| formula | symmetry | system | method | remark | result | observed |
|---|---|---|---|---|---|---|
| MnPb₂NSb | P4/mmm, tetragonal | - | DFT-r2SCAN | not the ground state | N(E) within ~0.2 eV of EF 0.419 states/eV per atom; spin polarization around the Fermi energy 3.35 %; largest atomic spin magnetic moment 4.109 μ_B | - |
| Zn₆Pd₂Pt | C2/m, monoclinic | - | HSE12 | - | N(E) within ~0.2 eV of EF 0.195 states/eV per atom | - |
| CaPdP | P63/mmc | on the lattice of SrPdP | vdW-DF-cx | - | N(E) within ~0.2 eV of EF 0.587 states/eV per atom | - |
| ω-Ti | - | - | DFT-r2SCAN | - | N(E) within ~0.2 eV of EF 0.837 states/eV per atom; mean Fermi velocity ⟨vF⟩ 2.146 10⁵ m/s; VRH shear modulus G 70.75 GPa; Young's modulus (Voigt–Reuss–Hill average) 177.0 GPa; stiffness matrix element C11 210.5 GPa; stiffness matrix element C12 83.33 GPa | shear modulus = 60 GPa (polycrystal, resonant ultrasound), Young's modulus = 152 GPa (polycrystal, resonant ultrasound), C11 = 178.9 GPa (300 K, measured polycrystal stiffness), C12 = 90.2 GPa (300 K, measured polycrystal stiffness) |
| SnCd₃S₂Se₂ | Pmm2, orthorhombic | in the unit cell of Pb₃SnS₂Se₂ | DFT-HSE06 | - | N(E) within ~0.2 eV of EF 0.029 states/eV per atom | - |
| Sr2WTiO6 | C2/m | - | DFT-PBEsol | - | N(E) within ~0.2 eV of EF 0.276 states/eV per atom | - |
| AuPdYb₂Sb₂ | P4̄m2, tetragonal | - | DFT (LDA) | doubtful: the average over energy may be far from the value at the Fermi level itself, and can even change the other way | N(E) within ~0.2 eV of EF 6.284 states/eV per atom | - |
| Ga₅NiSc | P4/mmm, tetragonal | - | DFT (LDA) | - | N(E) within ~0.2 eV of EF 0.360 states/eV per atom | - |
| AlW₄Ti₅ | P4/mmm, tetragonal | - | DFT (LDA) | - | N(E) within ~0.2 eV of EF 1.240 states/eV per atom | - |
| ZnAu₃Y₄ | P4/mmm, tetragonal | (001) in-plane biaxial strain of -3% | DFT-HSE06 | - | N(E) within ~0.2 eV of EF 0.516 states/eV per atom; mean in-plane normal stress in the tension-positive convention -4.130 GPa | - |
| Bi₂YLi₃ | P3̄m1, trigonal | - | rev-vdW-DF2 | - | N(E) within ~0.2 eV of EF 0.083 states/eV per atom | - |
| Ni₈N | Fm3̄m, cubic | +1% uniaxial strain parallel to [001] | LAK | - | N(E) within ~0.2 eV of EF 0.985 states/eV per atom; spin polarization around the Fermi energy -72.79 %; largest atomic spin magnetic moment 0.851 μ_B | - |
| beta-Pt₂Si | - | [11̄00], [0001] shear strain component = +6.75% | BEEF-vdW | - | N(E) within ~0.2 eV of EF 0.222 states/eV per atom; ΔE vs. the undeformed cell 18.23 meV per atom; shear stress 5.636 GPa | - |
| Sn₄AgMgBa₄ | Cm, monoclinic | [100], [010] shear strain component = +4.5% | DFT-PBEsol | - | N(E) within ~0.2 eV of EF 0.469 states/eV per atom; ΔE vs. the undeformed cell 4.357 meV per atom; shear stress 0.934 GPa | - |
| Ta₈Si | I4/mmm, tetragonal | - | AM05 | - | N(E) within ~0.2 eV of EF 0.874 states/eV per atom | - |
| hexagonal C40 TiSi₂ | - | +1.5% uniaxial strain parallel to [11̄00] | DFT (LDA) | - | N(E) within ~0.2 eV of EF 0.416 states/eV per atom | - |
| Ti₇Te | Fm3̄m, cubic | - | LDA (VWN) | - | N(E) within ~0.2 eV of EF 1.419 states/eV per atom | - |
| TaTiGe | I4/mmm, tetragonal | - | r2SCAN-L | - | N(E) within ~0.2 eV of EF 0.565 states/eV per atom | - |
| NiAs-type AlP | P6₃/mmc, hexagonal | - | MS2 | - | N(E) within ~0.2 eV of EF 0.124 states/eV per atom | - |
| Sc4IrNi2Zn | R-3m | - | DFT-PBEsol | - | N(E) within ~0.2 eV of EF 0.621 states/eV per atom | - |
| AlPd₂Y | P6₃/mmc, hexagonal | (0001) in-plane biaxial strain of +2%, no out-of-plane cell relaxation | WC | - | N(E) within ~0.2 eV of EF 0.574 states/eV per atom | - |
| A15 AuV₃ | - | +0.5% uniaxial strain parallel to [001] | DFT-HSE06 | - | N(E) within ~0.2 eV of EF 0.592 states/eV per atom | - |
| Hf₃MgN₄ | Pm3̄m, cubic | - | WC | - | N(E) within ~0.2 eV of EF 0.159 states/eV per atom | - |
| AlAg₆Ti | Pmm2, orthorhombic | - | DFT (LDA) | - | N(E) within ~0.2 eV of EF 0.529 states/eV per atom; largest atomic spin magnetic moment 0.000 μ_B | - |